AM05+SOC run on Co (space group Fm-3m) finished: near-Fermi-level density of states (DOS, window half-width ≈ 0.4 eV) = 1.146 states/eV per atom, highest spin magnetic moment among all atomic sites = 1.608 μB, largest magnitude of the atomic orbital moment μ_L = 0.068 μB [lab value: Co (cubic close-packed (fcc), nanocrystalline, Fm-3m): ordered moment 1.8 μB (film, 21.6 nm, for Co, 300 K, SQUID magnetometry)]
r2SCAN+SOC run on monoclinic ordered Sn0.4Ge0.6 (space group Cm) finished: near-Fermi-level density of states (DOS, window half-width ≈ 0.4 eV) = 0.043 states/eV per atom
r²SCAN run on tetragonal SnInHf4 (space group P4/mcc) finished: near-Fermi-level density of states (DOS, window half-width ≈ 0.4 eV) = 0.664 states/eV per atom
AM05 run on Zr5SnSb2 (space group C2/c) finished: near-Fermi-level density of states (DOS, window half-width ≈ 0.4 eV) = 0.800 states/eV per atom
PBEsol run on orthorhombic Ag5Au5Ba2 (space group Pmmm) finished: near-Fermi-level density of states (DOS, window half-width ≈ 0.4 eV) = 0.379 states/eV per atom, VRH shear modulus G = 24.50 GPa, E_VRH = 67.12 GPa, Poisson's ratio (Voigt–Reuss–Hill average) = 0.370
HSE06 run on tetragonal GaCa5Ge2 (space group I4/mcm), In on the Ge site, site fraction 1/8 finished: near-Fermi-level density of states (DOS, window half-width ≈ 0.4 eV) = 0.505 states/eV per atom
HSE06 run on TiVIn (space group I4mm) finished: near-Fermi-level density of states (DOS, window half-width ≈ 0.4 eV) = 0.275 states/eV per atom, spin polarisation of the electronic states near the Fermi level = -52.92 %, VRH shear modulus G = 76.35 GPa, E_VRH = 184.9 GPa, highest spin magnetic moment among all atomic sites = 2.196 μB, ΔE_mix vs. I4/mmm V2In and I4/mmm Ti2In = -153.5 meV/atom
HSE06 run on monoclinic NiFeSe4 (space group P21/c) finished: near-Fermi-level density of states (DOS, window half-width ≈ 0.4 eV) = 0.054 states/eV per atom, spin polarisation of the electronic states near the Fermi level = 24.86 %, highest spin magnetic moment among all atomic sites = 1.329 μB
r²SCAN run on Cu3AsS4 (space group P-43m), neutral S vacancy, 32-atom cell finished: near-Fermi-level density of states (DOS, window half-width ≈ 0.4 eV) = 0.325 states/eV per atom
HSE06+D3(BJ) run on orthorhombic ReMo2NbS8 (space group Pmm2), neutral Nb-on-Mo antisite (site 1 of 2), 24 atoms per supercell finished: near-Fermi-level density of states (DOS, window half-width ≈ 0.4 eV) = 0.222 states/eV per atom
LDA run on trigonal Zn8ScMg3 (space group P3m1), neutral Mg-on-Zn antisite (site 2 of 4), 36 atoms per supercell finished: near-Fermi-level density of states (DOS, window half-width ≈ 0.4 eV) = 0.372 states/eV per atom
PBEsol run on trigonal Zr5Te6 (space group P-3m1), Pb on the Zr site (site 4 of 4), site fraction 1/15 finished: near-Fermi-level density of states (DOS, window half-width ≈ 0.4 eV) = 0.596 states/eV per atom
MS1 run on tetragonal BiAu3Mg2 (space group P4/mmm), Ge on the Bi site, site fraction 1/4 finished: near-Fermi-level density of states (DOS, window half-width ≈ 0.4 eV) = 0.355 states/eV per atom
r2SCAN+SOC run on hexagonal NbScC2 (space group P63/mmc), La on the Sc site, site fraction 1/8 finished: near-Fermi-level density of states (DOS, window half-width ≈ 0.4 eV) = 0.278 states/eV per atom
r²SCAN run on cubic InSc7 (space group Fm-3m), neutral Sc monovacancy (next to 2 In and 10 Sc), 32 atoms per supercell finished: near-Fermi-level density of states (DOS, window half-width ≈ 0.4 eV) = 1.409 states/eV per atom
SCAN+rVV10 run on tetragonal In3PdMg12 (space group P4/mmm) finished: near-Fermi-level density of states (DOS, window half-width ≈ 0.4 eV) = 0.365 states/eV per atom
SG4 run on δ-SnAu, W on the Au site, site fraction 1/16 finished: near-Fermi-level density of states (DOS, window half-width ≈ 0.4 eV) = 0.443 states/eV per atom
r2SCAN+rVV10 run on NbFeNi2 (space group I4/mmm) finished: near-Fermi-level density of states (DOS, window half-width ≈ 0.4 eV) = 0.643 states/eV per atom, spin polarisation of the electronic states near the Fermi level = -40.48 %, highest spin magnetic moment among all atomic sites = 2.525 μB
HSE06 run on monoclinic Au4Ti (space group C2/m), Li on the Ti site, site fraction 1/6 finished: near-Fermi-level density of states (DOS, window half-width ≈ 0.4 eV) = 0.238 states/eV per atom
r²SCAN run on GeSi6C (space group Amm2) finished: near-Fermi-level density of states (DOS, window half-width ≈ 0.4 eV) = 0.090 states/eV per atom
r2SCAN+SOC run on monoclinic InAuCuIrSc4 (space group P2/m) finished: near-Fermi-level density of states (DOS, window half-width ≈ 0.4 eV) = 0.566 states/eV per atom
LDA run on tetragonal Ga2IrTi5 (space group I4/mmm), Al on the Ga site, with 12.5% aluminum finished: near-Fermi-level density of states (DOS, window half-width ≈ 0.4 eV) = 0.882 states/eV per atom
PBEsol run on PuRh3 (space group Pm-3m) finished: near-Fermi-level density of states (DOS, window half-width ≈ 0.4 eV) = 3.494 states/eV per atom
r2SCAN+SOC run on tetragonal In2Ir2Sr (space group I4/mmm), Ge on the In site, site fraction 1/10 finished: near-Fermi-level density of states (DOS, window half-width ≈ 0.4 eV) = 0.507 states/eV per atom
HSE06 run on tetragonal ordered IrGa0.2Al0.8 (space group P4/mmm), neutral Ir monovacancy (site 2 of 3), 40 atoms per supercell finished: near-Fermi-level density of states (DOS, window half-width ≈ 0.4 eV) = 0.144 states/eV per atom
LDA run on tetragonal ordered Sc3In0.5Ga0.5 (space group P4/mmm), Si on the Ga site, site fraction 1/4 finished: near-Fermi-level density of states (DOS, window half-width ≈ 0.4 eV) = 1.379 states/eV per atom
r²SCAN run on monoclinic Sn2Ga6Cu3Ca3Si (space group C2) finished: near-Fermi-level density of states (DOS, window half-width ≈ 0.4 eV) = 0.218 states/eV per atom
PBEsol run on monoclinic Cu8Y3Mg (space group Cm), Ag on the Cu site (site 3 of 4), site fraction 1/24 finished: near-Fermi-level density of states (DOS, window half-width ≈ 0.4 eV) = 0.599 states/eV per atom
PBEsol run on Sc2Pt4AlSi3 (space group P-4m2), In substituting for Si (8-fold site), 1 in 12 finished: near-Fermi-level density of states (DOS, window half-width ≈ 0.4 eV) = 0.548 states/eV per atom
r2SCAN+SOC run on monoclinic Ni7Ir3 (space group C2/m), neutral Ni monovacancy (site 2 of 4), 30 atoms per supercell finished: near-Fermi-level density of states (DOS, window half-width ≈ 0.4 eV) = 1.549 states/eV per atom
HSE06 run on hexagonal ZnCr4C2P (space group P-6m2), In on the Zn site, site fraction 1/4 finished: near-Fermi-level density of states (DOS, window half-width ≈ 0.4 eV) = 0.328 states/eV per atom, spin polarisation of the electronic states near the Fermi level = 5.81 %, net spin magnetic moment per cell = 42.03 μB, highest spin magnetic moment among all atomic sites = 2.754 μB
HISS run on rhombohedral NbZr4C2N3 (space group R3m), Sn on the Zr site (site 2 of 4), with 25% tin finished: near-Fermi-level density of states (DOS, window half-width ≈ 0.4 eV) = 0.138 states/eV per atom